Ni$_{3}$Cu$_{5}$ intermetallic [P2/m], (010) in-plane biaxial strain of -1.5% by PBE -> lattice parameter along the a axis 4.327 Å, lattice constant b 2.568 Å, c-axis length 8.280 Å, density 9.051 g/cm^3, average distance from each atom to its closest neighbor 2.488 Å, shortest Ni–neighbor distance in the first coordination shell 2.479 Å
TaWMo$_{2}$Se$_{8}$ (tantalum tungsten molybdenum selenide) [P3m1], (0001) in-plane biaxial strain of +2% by GFN1-xTB (tight binding) -> volume 20.0 Å³/atom
Mn$_{2}$Ni$_{4}$ZnGe (manganese nickel zinc germanide) [C2/m], +2.4% axial strain in the [001] direction by MACE-MPA-0 (machine-learned potential) -> strain energy E$_{s}$ 1.680 meV atom⁻¹, σ (uniaxial, tension positive) 1.778 GPa
Ba$_{2}$ZnBiSb (barium zinc bismuth antimonide) [Ima2], ε$_{biax}$ = +2.4% in the (100) plane, all other strains zero by LDA -> harmonic average of the effective mass of holes over crystal directions 0.194 m₀, strain energy E$_{s}$ 11.64 meV atom⁻¹, direction-averaged in-plane stress σ$_{ip}$ (positive for tension) 2.124 GPa
ordered HgS$_{0.75}$Te$_{0.25}$ [Cm] by PBE -> min. optical phonon freq. at Γ (imag. as negative) 15.74 1/cm
epsilon-FeSi [P213] by PBE -> calculated band gap 0.15 eV [measured: band gap = 0.05 eV (B20, at low temperature, approximate)]
AlBNSb [P$\bar{6}$m2] by PBE+D3(BJ) -> density 4.490 g/cm^3, average distance from each atom to its closest neighbor 2.002 Å, lattice parameter along the a axis 3.467 Å, c-axis length 6.167 Å, mean Sb-site bond distance (CN = 3) 2.002 Å
Lu$_{6}$AuCd intermetallic [Pm$\bar{3}$] by PBE -> E$_{form}$ -0.13 eV per atom
SiGe3O8 [C2], -2% uniaxial strain along [010] by PET-OMAD-S (machine-learned potential) -> strain energy E$_{s}$ 0.694 meV atom⁻¹, σ (uniaxial, tension positive) -0.728 GPa
BaPbTi2O6 [Pmm2] by PBE -> calculated band gap 2.04 eV
In3Ga2AlP6 [Cm], -1% uniaxial strain along [100] by GFN1-xTB (tight binding) -> strain energy E$_{s}$ 0.773 meV atom⁻¹, σ (uniaxial, tension positive) -1.035 GPa
HfPtS$_{4}$ (hafnium platinum sulfide) [P2/m], (100) in-plane biaxial strain of -0.75% by r2SCAN+D3(BJ) -> electron band mass 0.44 m₀
ZrLi intermetallic [Pm$\bar{3}$m] by PBEsol -> elastic stiffness constant C$_{44}$ 47.24 GPa, Poisson's ratio (Hill) 0.330
ordered Ge$_{0.375}$Si$_{0.625}$ [Pm] by LAK (remark: doubtful: it includes the strain energy of another functional's geometry) -> E$_{form}$ 0.03 eV per atom
Rb$_{3}$ScCl$_{6}$ (rubidium scandium chloride) [Fm$\bar{3}$m] by r²SCAN -> lattice parameter along the a axis 11.07 Å, density 2.519 g/cm^3, average distance from each atom to its closest neighbor 2.827 Å [measured: a = 10.687 Å (293 K, diffraction)]
ZrHfSiGe [Pmmm] by PBEsol -> density 8.592 g/cm^3, average distance from each atom to its closest neighbor 2.726 Å, lattice parameter along the a axis 3.804 Å, lattice constant b 3.905 Å, c-axis length 4.819 Å, mean Hf-site bond distance (CN = 12) 2.966 Å
B20 RuGe by PBEsol -> volume 14.2 Å³/atom
ZrTi2N3 [I4/mmm] by PBEsol -> volume 10.3 Å³/atom
A-type yttrium sesquioxide [P$\bar{3}$m1], (11$\bar{2}$0) in-plane biaxial strain of +1% by PBE0@PBE -> calculated band gap 6.71 eV [measured: unstrained Y2O3 (Ia-3): band gap = 5.6 eV (approximate value)]
CuMnAs (copper manganese arsenide) [Pmm2] by PBE -> total magnetic moment per atom 0.94 μ_B/atom
ordered Ba$_{0.5}$Ca$_{0.5}$H$_{2}$ [Pmn2$_{1}$] by PBEsol -> volume 14.5 Å³/atom
TaSn$_{2}$S$_{6}$ (tantalum tin sulfide) [P$\bar{3}$m1] by LDA (remark: doubtful: it includes the strain energy of another functional's geometry) -> E$_{form}$ -0.67 eV per atom
ZrTaC2 [Pmm2] by WC -> average DOS within approximately ±0.2 eV of the Fermi level 0.682 states/eV per atom, mean carrier speed at the Fermi energy 3.127 10⁵ m/s
Mn$_{2}$AlAs$_{3}$ (manganese aluminum arsenide) [P$\bar{6}$m2], at 3 GPa by PBEsol -> total magnetic moment per atom 0.91 μ_B/atom
La$_{2}$FeAlO$_{6}$ (lanthanum iron aluminum oxide) [P4/mmm], at 12 GPa by PBE -> total magnetic moment per atom 0.23 μ_B/atom
AgCu$_{4}$Al$_{5}$ intermetallic [C2/m] by r²SCAN -> volume 14.5 Å³/atom
SiGe [R-3m], +3% biaxial strain in the (10-10) plane, other dimensions held by PET-OMat-S (machine-learned potential) -> strain energy E$_{s}$ 20.75 meV atom⁻¹, direction-averaged in-plane stress σ$_{ip}$ (positive for tension) 4.697 GPa
TiMoN$_{2}$ (titanium molybdenum nitride) [P$\bar{6}$m2] by PBEsol -> volume 11.2 Å³/atom
HfZrCN [P3m1] by WC -> average DOS within approximately ±0.2 eV of the Fermi level 0.322 states/eV per atom, mean carrier speed at the Fermi energy 5.035 10⁵ m/s
MoPtSi (molybdenum platinum silicide) [F$\bar{4}$3m] by PBEsol -> volume 16.8 Å³/atom
TiSn2Se6, sheet, -3% uniaxial strain along a shortest lattice vector by LAK (remark: doubtful: the result may owe much to the strain of another method's geometry) -> calculated band gap 0.00 eV
Y$_{2}$Al$_{5}$BN$_{8}$ [P3m1], at 9 GPa by PBE -> relative volume variation -5.025 %